Calculated properties

According to r²SCAN, PuIr4B4 (P42/n) has a volume of 12.8 Å³ per atom.
According to r2SCAN+rVV10, ordered Ba$_{0.25}$Ca$_{0.75}$Te (R-3m) has a volume of 34.6 Å³ per atom.
According to r2SCAN+rVV10, Li$_4$UO$_5$ (I4/m) has a volume of 9.8 Å³ per atom.
When LaTaO4 (Cmc21) is measured, the volume is 13.63 Å³/atom (diffraction). At the r²SCAN level, lanthanum orthotantalate (C2/c) shows a volume of 13.8 Å³ per atom.
According to GGA-PBE, yttrium hexaboride (Pm-3m) has a volume of 9.8 Å³ per atom.
At the r2SCAN+rVV10 level, TiGeSi$_2$O$_8$ (P-4m2) shows a volume of 11.7 Å³ per atom.
Measurements on AgInO2 (R-3m) find a volume of 14.63 Å³/atom (diffraction). At the optB86b-vdW level, 3R-silver indium oxide shows a volume of 14.9 Å³ per atom.
According to r2SCAN+rVV10, LuSI (R-3m) has a volume of 29.6 Å³ per atom.
In experiments on Sr3CrN4 (Pbca), the volume is 17.02 Å³/atom (293 K, diffraction). At the r²SCAN level, Sr$_3$CrN$_4$ (Pbca) shows a volume of 17.1 Å³ per atom.
As measured, BaSe (Fm-3m) has a volume of 35.94 Å³/atom (diffraction). According to r²SCAN, rock-salt barium monoselenide has a volume of 36.7 Å³ per atom.
In experiments on Ba3SnO (Pm-3m), the volume is 32.34 Å³/atom (diffraction). According to r2SCAN+rVV10, Ba$_3$SnO (Imma) has a volume of 32.1 Å³ per atom.
According to GGA-PBE, Hg$_5$In$_2$Te$_8$ (I-4m2) has a volume of 36.9 Å³ per atom.
At the r²SCAN level, ZrCu$_4$In (F-43m) shows a volume of 14.5 Å³ per atom.
Experiment gives CsPbF3 (R3c) a volume of 21.84 Å³/atom (diffraction). According to r²SCAN, caesium lead fluoride (R3c) has a volume of 22.1 Å³ per atom.
According to r²SCAN, BaAl$_2$Se$_4$ (Cccm) has a volume of 29.3 Å³ per atom.
According to r²SCAN, YMoC (C2/m) has a volume of 16.2 Å³ per atom.
Measurements on WC (P-6m2) find a volume of 10.32 Å³/atom (diffraction). At the r2SCAN+rVV10 level, hexagonal tungsten monocarbide shows a volume of 10.4 Å³ per atom.
At the r2SCAN+rVV10 level, stannic sulfide (P6$_3$/mmc) shows a volume of 25.8 Å³ per atom.
In experiments on CuBr (F-43m), the volume is 23.09 Å³/atom (diffraction). According to r2SCAN+rVV10, copper monobromide (P6$_3$/mmc) has a volume of 21.3 Å³ per atom.
According to LDA, Zr$_2$AlGe (Amm2) has a volume of 18.3 Å³ per atom.
When FeF2 (P42/mnm) is measured, the volume is 12.17 Å³/atom (diffraction). At the r²SCAN level, rutile-type iron difluoride shows a volume of 12.0 Å³ per atom.
According to r²SCAN, Ce$_2$Os$_2$I (P-6m2) has a volume of 28.5 Å³ per atom.
At the r2SCAN+rVV10 level, RbIr2P2 (I4/mmm) shows a volume of 20.8 Å³ per atom.
Experimentally, CuSe3Br (Pmna) has a volume of 24.80 Å³/atom (diffraction). At the HSE06+D3 level, CuSe$_3$Br (Pmna) shows a volume of 23.3 Å³ per atom.
At the r2SCAN+rVV10 level, HfTa (Cmme) shows a volume of 19.8 Å³ per atom.
When DyGa3 (Pm-3m) is measured, the volume is 19.48 Å³/atom (diffraction). At the BEEF-vdW level, DyGa$_3$ (Pm-3m) shows a volume of 19.9 Å³ per atom.
At the r²SCAN level, Tc3Al3Ge2Si (C2) shows a volume of 13.8 Å³ per atom.
At the r²SCAN level, Th$_2$TlC$_2$Te$_2$ (C2/m) shows a volume of 26.5 Å³ per atom.
According to r²SCAN, Cu$_2$ZnSiO$_4$ (C2/m) has a volume of 10.3 Å³ per atom.
According to r²SCAN, MgAu$_8$ (P-31m) has a volume of 17.4 Å³ per atom.
At the r²SCAN level, Tb$_2$W$_2$Si$_2$C (C2/m) shows a volume of 17.6 Å³ per atom.
When BN (P63/mmc) is measured, the volume is 9.04 Å³/atom (diffraction). According to r2SCAN+rVV10, h-boron nitride (P6$_3$/mmc) has a volume of 8.8 Å³ per atom.